LuNi2 Laves phase in Fd-3m; PBE; unit-cell parameter a 7.083 angstrom; ρ_calc 10.93 g cm⁻³; avg. NN distance rNN 2.648 angstrom; d_min(Lu–first shell) 2.937 angstrom; d_max from Lu to its first coordination shell 3.067 angstrom [experiment: a = 7.064 Å (powder X-ray diffraction)]
fluorite-type PtIn2; r²SCAN; formation enthalpy -0.61 eV/atom
FeCoPt in C2/m, (100)-plane biaxial strain: +3%; PBEsol; unit-cell parameter a 8.496 angstrom; unit cell dimension b 2.721 angstrom; lattice constant c 7.534 angstrom; ρ_calc 13.14 g cm⁻³; avg. NN distance rNN 2.533 angstrom; d_min(Fe–first shell) 2.511 angstrom
Mo2SSe3 in P-6m2, (0001)-plane biaxial strain: +0.75%; GFN1-xTB (tight binding) (remark: doubtful: it relaxed to a cell whose proportions differ from the given one's by over 8%); electron effective mass m* 1.18 m_e
TiTaRu2 in Fm-3m; PBE; Poisson's ratio (Voigt–Reuss–Hill average) 0.357; longitudinal sound velocity vl (polycrystalline) 5.340 km/s; transverse sound velocity vt of the polycrystalline aggregate 2.515 km/s; Debye characteristic temperature from elastic data 339.3 K
Ru3IrO8 in Cmmm, (010)-plane biaxial strain: -2%; LAK; density of states N(E) averaged over approximately EF ± 0.4 eV 0.478 states/eV per atom; elastic strain energy 19.27 meV/atom; avg. in-plane stress (+ = tension) -14.30 GPa
TiSiO4 in Cmmm; LDA; formation enthalpy -3.26 eV/atom
LiBiO3 in R-3c; MACE-MPA-0 (machine-learned potential); compression modulus 105 GPa
BaCl2 in Pnma; PBEsol (remark: without LO-TO splitting); ω_max(Γ) 205 1/cm
SiGeN2O in Cc, uniaxial strain ε = +1% along [100]; PBE; unit-cell parameter a 9.304 angstrom; unit cell dimension b 5.668 angstrom; lattice constant c 5.024 angstrom; ρ_calc 3.629 g cm⁻³; avg. NN distance rNN 1.710 angstrom; d_min(Ge–first shell) 1.785 angstrom
KLiTaNbO6 in R3; PBE (remark: doubtful: it includes the strain energy of another functional's geometry); formation enthalpy -2.58 eV/atom
InAs; SevenNet-l3i5+D3(BJ) (machine-learned potential); volume per atom 28.6 A^3/atom [experiment: volume = 27.79 Å³/atom (diffraction)]
TiVGe2Si2 in F222; r²SCAN; volume per atom 14.2 A^3/atom
Ga2AlAs3 in P3m1; PBEsol; c33 143.0 GPa; c44 37.00 GPa
La2LuAlO6 in R-3; PBE; ρ_calc 7.409 g cm⁻³; avg. NN distance rNN 2.058 angstrom; unit-cell parameter a 5.717 angstrom; lattice constant c 13.68 angstrom; average distance from the Lu site to its 6 nearest neighbors 2.175 angstrom
chalcopyrite AgGaSe2 in I-42d, uniaxial strain ε = +1.6% along [100]; PBEsol; calculated smallest direct gap 0.188 eV [experiment: unstrained AgGaSe2 (I-42d): band gap = 1.77 eV (optical transmission edge)]
CuZn2ScSe4 in I-42m, fixed CuZn2AlSe4 cell; PBE; wavenumber of the lowest-lying optical phonon at the Brillouin zone centre (negative if imaginary) 53.24 1/cm
Ga3AlP3As in Cm, (001)-plane biaxial strain: -1.5%; GFN1-xTB (tight binding); elastic strain energy 3.736 meV/atom; avg. in-plane stress (+ = tension) -1.804 GPa
ZrSnTe4, 2D slab, +0.8% uniaxial strain along the shortest lattice vector; PBE; calculated band-gap energy 0.00 eV
Cr3B4 in Immm; PBEsol; unit-cell parameter a 2.887 angstrom; unit cell dimension b 2.923 angstrom; lattice constant c 12.94 angstrom; ρ_calc 6.059 g cm⁻³; avg. NN distance rNN 1.914 angstrom; d_min(B–first shell) 1.720 angstrom [experiment: a = 2.949, b = 2.992 Å (powder, X-ray diffraction, on the paper's own axes), density = 5.76 g/cm³ (theoretical density)]
PdPtSe4O10 in P-1; rVV10; unit-cell parameter a 5.762 angstrom; unit cell dimension b 6.721 angstrom; lattice constant c 7.074 angstrom; ρ_calc 5.437 g cm⁻³; avg. NN distance rNN 1.788 angstrom
CdZnGa4O8 in F-43m; PBEsol; unit-cell parameter a 8.503 angstrom; ρ_calc 6.316 g cm⁻³; avg. NN distance rNN 2.005 angstrom; d_min(O–first shell) 1.985 angstrom; d_max from O to its first coordination shell 2.102 angstrom
NaLaHf2O6 in Amm2, relaxed from the Cm phase; PBE; calculated band-gap energy 3.72 eV
μ-Nb7Co6, uniaxial strain ε = -1% along [0001]; PBEsol; ⟨ε⊥⟩ 0.307 %
V2AlC MAX phase in P63/mmc, +2% uniaxial strain along [0001]; LDA; calculated band-gap energy 0.00 eV [experiment: unstrained V2AlC (MAX phase, P63/mmc): band gap = 0 eV (a metal, no gap)]
B20 CoSi, (001)-plane biaxial strain: -3%; PET-MAD-S 1.6 (machine-learned potential); volume per atom 10.1 A^3/atom
L12 Ni3Fe in Pm-3m, (001)-plane biaxial strain: +2%; MACE-MPA-0 (machine-learned potential); volume per atom 11.4 A^3/atom [experiment: unstrained Ni3Fe (Pm-3m): volume = 11.14 Å³/atom (diffraction)]
Hf3ZrCN3 in Amm2; r²SCAN; density of states N(E) averaged over approximately EF ± 0.2 eV 0.269 states/eV per atom
RbTlSnF6 in P3m1; SevenNet-0 (machine-learned potential); Voigt–Reuss–Hill shear modulus 7.98 GPa; VRH Young's modulus 21.38 GPa; c11 36.98 GPa; c12 20.35 GPa; c13 14.88 GPa; c33 29.02 GPa
Hf3TiO8 in C222; PBEsol; volume per atom 13.2 A^3/atom
GeSn5N8 in F-43m; PET-OMAD-S (machine-learned potential); Vickers hardness (empirical model) 16.21 GPa; longitudinal sound velocity vl (polycrystalline) 6.655 km/s; transverse sound velocity vt of the polycrystalline aggregate 3.833 km/s; Debye characteristic temperature from elastic data 544.1 K
CoAl2O4 in Fd-3m, under biaxial strain of +3.6% in the (001) plane, other dimensions fixed; rigid-ion Morse (force field); wavenumber of the lowest-lying optical phonon at the Brillouin zone centre (negative if imaginary) 175.0 1/cm